## CaPtSn (P31m), Ga substituting for Sn, 1 in 9
HSE03 results
density of states within about 0.4 eV of the Fermi level: 0.384 states/eV per atom

## CsUAuTe3 (Cmcm), (110) surface, 4.2 Å film
DFT (LDA) results
largest spin moment on one atom: 2.108 μB

## full-Heusler LiRhGa₂, Ir incorporated on the Rh sublattice, on 1 of 8 sublattice sites
DFT-HSE06 results
density of states within about 0.4 eV of the Fermi level: 0.305 states/eV per atom

## Sr₃CaZr₄O₁₂ (#111)
TM results
mean electron effective mass: 0.76 m_e

## Ti5Al2C3 (R-3m)
DFT-r2SCAN results
lattice constant a: 3.064 Å
lattice constant c: 48.53 Å
expt.: a = 3.064, c = 48.23 Å (powder, X-ray diffraction)

## LaBi₂Sb₂ (#63), (001) face, 7.1 Å thick film
DFT-r2SCAN results
density of states within about 0.2 eV of the Fermi level: 0.501 states/eV per atom

## Ti3Ta2C4 (C2/m)
DFT-HSE06 results
density of states within about 0.4 eV of the Fermi level: 0.258 states/eV per atom

## ScAlGe (#12), (100) face, 16.4 Å thick film
DFT-r2SCAN results
work function: 3.5 eV

## CrFe₅Al₄ (#123), (110) face, 8.0 Å thick film
DFT-PBEsol results
remark: doubtful
net magnetic moment: 0.5 μB/atom

## Pb₂GeBr₆ (#162), neutral Ar interstitial, supercell size: 27 atoms
r2SCAN+rVV10 results
largest shift of a host atom: 0.273 Å

## BaCuBiAs (P4/nmm)
vdW-DF2 results
remark: doubtful: it includes the strain energy of another functional's geometry
formation energy: -0.4 eV/atom

## Y₃TaO₇ (#2), P incorporated on the O sublattice (site 1 of 7), on 1 of 28 sublattice sites
DFT-PBEsol results
net spin moment of the cell: 1 μB
largest spin moment on one atom: 0.447 μB

## VRuCoSi3 (R3m), Cu substituting for Ru, 1 in 4
r2SCAN+SOC results
density of states within about 0.4 eV of the Fermi level: 0.542 states/eV per atom

## Ti₂TaMo₂ (#166)
BEEF-vdW results
density of states within about 0.4 eV of the Fermi level: 1.136 states/eV per atom

## TiPo (#194), Sn incorporated on the Po sublattice, on 1 of 18 sublattice sites
DFT-r2SCAN results
remark: doubtful: the cells may differ in a second way, such as a distortion that only some of them made, so their differences needn't come from the stated change
lattice constant a: 3.923 Å
lattice constant c: 7.273 Å
mean distance from the doped site to its 6 nearest neighbours: 2.719 Å
change in volume per atom: 2.784 %

## PbGe4SeSTe3 (Cm)
DFT-PBEsol results
hole mass (harmonic mean over directions): 0.101 m_e
energy of mixing from PbGe4S2Te3 and PbGe4Se2Te3 in the Cm structure: 1.750 meV/atom

## Co3NiCu3 (I4mm), (100) surface, 6.2 Å film
EAM (force field) results
surface energy: 2.0 J/m2

## B1 zirconium mononitride, (110) face, 9.7 Å thick film
DFT-HSE06 results
computed band gap: 0.0 eV
expt.: bulk ZrN (Fm-3m): band gap = 0 eV (a metal, no gap)

## TlSbO₄ (#65)
SOGGA results
remark: doubtful: the gap is so narrow that the bands may be crossed or inverted
computed band gap: 0.0 eV

## WTi₅C₄Si₂ (#156), neutral Si vacancy defect (next to 3 Ti and 3 W), supercell size: 48 atoms
DFT-r2SCAN results
density of states within about 0.4 eV of the Fermi level: 0.344 states/eV per atom

## LaAlB2O6 (R-3), S substituting for O, 2.38% S
TASK results
computed widest gap near the Fermi level: 5.280 eV
computed gap between filled and empty levels: 5.280 eV

## LaIrPd (#74)
vdW-DF results
volume: 21 Å³/atom

## MnCo₂In (#225)
DFT-HSE06 results
density of states within about 0.4 eV of the Fermi level: 0.530 states/eV per atom
spin polarisation near the Fermi level: -58.59 %
largest spin moment on one atom: 3.808 μB

## V₂Ru₅Ir (#38), neutral Ir vacancy defect, 32-atom supercell, elemental reference states
r2SCAN+SOC results
formation energy: 3.0 eV

## Sc4ZrCu (P4/mmm), neutral O interstitial, 24-atom cell, from the pure elements
r2SCAN+rVV10 results
formation energy: -6.6 eV

## Zr₂Rh₂Au (#127)
rev-vdW-DF2 results
density of states within about 0.2 eV of the Fermi level: 0.702 states/eV per atom

## Ca4Bi2O (I4/mmm), S substituting for O, 1 in 5
DFT (LDA) results
remark: doubtful: it includes the strain energy of another functional's geometry
substitution energy: 2.6 eV

## Pd₃Se₄ (#12)
DFT-r2SCAN results
lattice constant a: 12.86 Å
lattice constant b: 3.836 Å
lattice constant c: 6.395 Å
density: 7.638 g/cm³
mean distance to the nearest neighbour: 2.548 Å
β of the conventional cell: 118.9 °

## Sb4Se3Te3 (Immm), (100) surface, 8.5 Å film
DFT-PBEsol results
computed band gap: 0.0 eV
expt.: bulk Sb2Se1.5Te1.5 (alloy): optical gap = 0.09 eV (optical properties)

## CaLaAgSi₃ (#69), Sb incorporated on the Si sublattice (site 1 of 2), on 1 of 12 sublattice sites
r2SCAN+SOC results
density of states within about 0.4 eV of the Fermi level: 0.358 states/eV per atom

## Ba₂Cd (#139)
MACE-MPA-0 (machine-learned potential) results
volume: 47 Å³/atom
expt.: volume = 46.23 Å³/atom (diffraction)

## MgRh₂Pt (#123), Ca incorporated on the Mg sublattice, on 1 of 8 sublattice sites
DFT-HSE06 results
density of states within about 0.4 eV of the Fermi level: 0.485 states/eV per atom